DFT results

compound & space group & system & method & remark & result & measured \\
\hline
Zr3Ti3Te4 & Amm2 & +1% uniaxial strain along [100] & HSE06+D3(BJ) & - & energy relative to the unstrained cell 1.501 meV/atom; uniaxial stress, positive in tension 2.335 GPa & - \\
WMo2Se2Te4 & P3m1 & - & HSE06 & - & calculated smallest direct gap 0.868 eV & - \\
tetragonal Nb₂AlSb₃ & P4̄m2 & - & MACE-MPA-0 (machine-learned potential) & without LO-TO splitting & highest zone-center phonon frequency 307 cm⁻¹ & - \\
MgHg2Se3 & Cmc21 & - & GGA-PBEsol & - & volume 27.9 Å³ per atom & - \\
tetragonal TiVRu₂ & P4/mmm & - & PET-OMAD-S (machine-learned potential) & - & shear modulus (Hill average) 94.68 GPa; Young's modulus (Hill average) 249.7 GPa; highest zone-centre vibration of the computed cell 302.9 cm⁻¹; energy of mixing from VRu and TiRu in the Pm-3m structure 10.75 meV/atom; Poisson's ratio (Hill average) 0.319; longitudinal speed of sound in a polycrystal 6.222 km/s & - \\
trigonal AlSiCN & P3m1 & at 2 GPa & HSE06 & - & calculated band gap 4.46 eV & - \\
tetragonal LaTi₂Si₂C & P4/mmm & - & LDA & - & volume 16.2 Å³ per atom & - \\
rhombohedral Sb₂S₂Se & R3̄m & at 1 GPa & r²SCANh & - & calculated band gap 1.00 eV & Sb2S2Se (alloy, Pnma): band gap = 1.42 eV (film, optical transmission) \\